LiZn (R-3m) by GGA-PBEsol -> V/N 14.3 Å³ per atom [measured: LiZn (Fd-3m): volume 15.14 Å³/atom (diffraction)]
YNbO4 (I-4m2, tetragonal) by MACE-MPA-0 (machine-learned potential) -> V/N 15.3 Å³ per atom [measured: YNbO4 (C2/c): volume 12.36 Å³/atom (diffraction)]
ZnGeN2 (R3m, rhombohedral) by SevenNet-l3i5 (machine-learned potential) -> V/N 11.9 Å³ per atom [measured: ZnGeN2 (Pna21): volume 11.40 Å³/atom (diffraction)]
MgZn2O3 (P-3m1), +4.5% biaxial strain in the (0001) plane by GGA-PBEsol -> V/N 10.2 Å³ per atom
hexagonal ZnTe (P6_3mc, hexagonal) by PET-OMAD-S (machine-learned potential) -> V/N 28.0 Å³ per atom [measured: volume 27.59 Å³/atom (diffraction)]
tetragonal CsO2 (I4/mmm, tetragonal), under biaxial strain of -2.4% in the (001) plane by PET-OMAD-S (machine-learned potential) -> V/N 21.2 Å³ per atom [measured: unstrained CsO2 (I4/mmm): volume 24.55 Å³/atom (diffraction)]
B20 CoSi by r²SCAN -> V/N 10.6 Å³ per atom
zinc-blende SiGe (F-43m, cubic), under biaxial strain of -1.6% in the (001) plane by GGA-PBEsol -> V/N 20.8 Å³ per atom